Calculations on CaLuNO (Pmma) with r²SCAN-L yield an average volume per atom of 16 A^3/atom.
Calculations on AgLaCs2Br6 (Fm-3m) with DFT (PBEsol) yield an average volume per atom of 36 A^3/atom.
In the lab, Sn (I41/amd) shows a volume of 27.06 Å³/atom (298 K, diffraction). Calculations on fcc tin with PET-OMAD-S (machine-learned potential) yield an average volume per atom of 26 A^3/atom.
Calculations on TiPbF6 (Fm-3m) with hybrid DFT (HSE06) yield an average volume per atom of 20 A^3/atom.
With r²SCAN-L, we obtain for RhTa3 (Pm-3n) an average volume per atom of 17 A^3/atom.
Calculations on Ga2SbTe4 (I4/m) with DFT (r2SCAN) yield an average volume per atom of 33 A^3/atom.
Calculations on SrAg5In (I-4m2) with AM05 yield an average volume per atom of 20 A^3/atom.
With DFT (PBEsol), we obtain for wurtzite-derived Mg2SbN3 (Cmc21) an average volume per atom of 14 A^3/atom.
Experiment gives TaC (Fm-3m) a volume of 11.04 Å³/atom (diffraction). Calculations on cubic tantalum carbide with DFT (r2SCAN) yield an average volume per atom of 11 A^3/atom.
With BEEF-vdW, we obtain for Au4Sc (I4/m) an average volume per atom of 19 A^3/atom.
With DFT (PBEsol), we obtain for SnSi7 (Cmm2) an average volume per atom of 23 A^3/atom.
Calculations on Zn3Au2CuLa3Mg3 (Imm2) with PET-OMat-S (machine-learned potential) yield an average volume per atom of 22 A^3/atom.
Calculations on Cr3VZr4Ge4 (C2/m) with DFT (r2SCAN) (remark: doubtful: the cells may be in different spin or electronic states, so their differences needn't come from the stated change) yield an average volume per atom of 17 A^3/atom.
With DFT (PBEsol), we obtain for Rb2OsO2F4 (C2/m) an average volume per atom of 16 A^3/atom.
Calculations on BaAlGa2Si (I4mm) with DFT (PBEsol) yield an average volume per atom of 22 A^3/atom.
Calculations on AlZnMoTi (Pmmm) with SevenNet-0 (machine-learned potential) yield an average volume per atom of 15 A^3/atom.
Calculations on Al2In3Sb2As3 (R3m) (+1% uniaxial deformation along [1-100]) with r²SCAN+D3(BJ)-ATM yield an average volume per atom of 29 A^3/atom.
Calculations on BiAuK2 (Cmcm) with DFT (r2SCAN) yield an average volume per atom of 36 A^3/atom.
With SevenNet-0 (machine-learned potential), we obtain for AgPtSrGe2 (I-4m2) an average volume per atom of 21 A^3/atom.
Calculations on YHBrI (P63mc) (+2% uniaxial strain along [0001]) with rVV10 yield an average volume per atom of 25 A^3/atom.
With r²SCAN+SOC, we obtain for Mg2ScIn (P4/mmm) an average volume per atom of 22 A^3/atom.
With DFT (r2SCAN), we obtain for CuRu3Si2 (P4/mmm) an average volume per atom of 12 A^3/atom.
With r²SCAN0, we obtain for KSnBr3 (R3c) an average volume per atom of 39 A^3/atom.
As measured, unstrained Cu3AsS4 (Pmn21) has a volume of 18.46 Å³/atom (diffraction). With HSE03, we obtain for Cu3AsS4 (I-42m) (+1% uniaxial deformation along [100]) an average volume per atom of 19 A^3/atom.
With hybrid DFT (HSE06), we obtain for BaZnPH (P3m1) an average volume per atom of 20 A^3/atom.
Measurements on AgGaTe2 (I-42d) find a volume of 29.51 Å³/atom (diffraction). Calculations on AgGaTe2 (R3m) with DFT (PBEsol) yield an average volume per atom of 30 A^3/atom.
Experimentally, Ni3Ti (P63/mmc) has a volume of 11.67 Å³/atom (diffraction). Calculations on gamma′-Ni3Ti with MEAM (force field) yield an average volume per atom of 12 A^3/atom.
In experiments on BN (F-43m), the volume is 5.91 Å³/atom (diffraction). Calculations on w-boron nitride (P6_3mc) with DFT (r2SCAN) yield an average volume per atom of 6 A^3/atom.
Calculations on CuSiBiS (R3m) with DFT (PBEsol) yield an average volume per atom of 23 A^3/atom.
With DFT (PBEsol), we obtain for SnAuBa (P-6m2) an average volume per atom of 29 A^3/atom.
Calculations on boron monoselenide (BSe) (P-3m1) with rev-vdW-DF2 yield an average volume per atom of 16 A^3/atom.
Calculations on Zn2BaSi (R-3m) with DFT (PBEsol) yield an average volume per atom of 23 A^3/atom.